DFT results

When PtSnHfS6 (P-31c, No. 163) is calculated with HSE06 (remark: doubtful: it includes the strain energy of another functional's geometry), the total energy with respect to the P312-ordered phase is -1.615 meV/atom. When C14H22CuN4 (P-1, No. 2) (under 0.5 GPa) is calculated with HSE06+D3(BJ) (remark: doubtful: the cell isn't fully relaxed), the m_e* is 4.40 mₑ. We ran MACE-MPA-0 (machine-learned potential) on V2WO8 (Cmm2) (-1% biaxial strain in the (001) plane) and found that its strain energy E_s is 2.920 meV/atom and its average in-plane normal stress (+ tensile, − compressive) is -3.372 GPa. We ran r2SCAN on Co2Fe4Ti7 (C2/m, No. 12) (under 12 GPa) (remark: doubtful: it relaxed to a cell whose proportions differ from the given one's by over 8%) and found that its D(E) averaged from about 0.4 eV below to about 0.4 eV above E_F is 0.897 states/eV per atom, its electron spin polarization in an energy window around E_F is -2.51 % and its largest on-site spin moment is 2.055 Bohr magnetons. When C6H8Al2O4 (P-1, No. 2) (uniaxial ε_[001] = +2%, ε_⊥ = 0) is calculated with r²SCAN+D3(BJ), the calculated bandgap energy is 3.11 eV. When Sc2In3AlN6 (P3m1) (+3.6% biaxial strain in the (0001) plane) is calculated with HSE06, the ε_zz (z normal to the (0001) plane) is -1.613 %. We ran PET-OMat-S (machine-learned potential) on stannite HgCu2GeS4 (I-42m, No. 121) and found that its mean atomic volume is 20.4 Å^3/atom. Measurements on it find a volume of 19.84 Å³/atom (diffraction). We ran mBJ on GeH4 (I-43m) and found that its median of the optical transition energies is 10.86 eV. We ran HSE06 on Zn2Pd5Mg (I4/mmm, No. 139) and found that its mean atomic volume is 14.8 Å^3/atom. We ran HSE06+D3 on GaIn7Se4S4 (P3m1, No. 156) (under 2 GPa) and found that its cell parameter a is 3.860 Å, its cell length c is 32.24 Å, its D_calc is 5.259 g/cc, its average nearest-neighbor distance is 2.537 Å, its shortest Se–neighbor distance in the first coordination shell is 2.591 Å and its maximum distance from Se to its first-shell neighbors is 2.595 Å. When K2SrSb2O7 (I4/mmm) is calculated with PBEsol (remark: without LO-TO splitting), the ω_max(Γ) is 739 cm^-1. We ran PBEsol on CdZr2C (P63/mmc, No. 194) and found that its mean atomic volume is 17.8 Å^3/atom. When β-O (R-3m, No. 166) is calculated with HSE06+D3, the mean atomic volume is 19.0 Å^3/atom. When C23H11F5Se2S2 (P-1) is calculated with PBEsol+D3, the directionally averaged hole effective mass (harmonic mean) is 5.001 mₑ. When InTeCl (C2/m, No. 12) is calculated with SCAN (remark: doubtful: the cells may differ in a second way, such as a distortion that only some of them made, so their differences needn't come from the stated change), the m_e* is 0.47 mₑ. We ran r2SCAN on Ag5Ni3 (Cmmm, No. 65) (spin-paired calculation) (remark: doubtful) and found that its D(E) averaged from about 0.4 eV below to about 0.4 eV above E_F is 1.193 states/eV per atom.